Calculated properties

RuAl (P2₁3) was studied in DFT (PBEsol), where its average volume per atom equals 13.7 Å³/atom. Measurements on RuAl (Pm-3m) find a volume of 13.39 Å³/atom (diffraction).
Within DFT (PBE), YF3 (Pm-3m) is found to have a lowest zone-centre optic mode frequency (negative when imaginary) of 96.47 cm⁻¹, an average electronic part of the relative permittivity of 1.958, a long-wavelength index of refraction (isotropic average) of 1.399 and a double refraction (ne − no) of 0.000. When YF3 (Pnma) is measured, the electronic permittivity is 2.289 (along a, 295 K, polarized infrared reflectance) and the refractive index is 1.46 (at 2500 nm).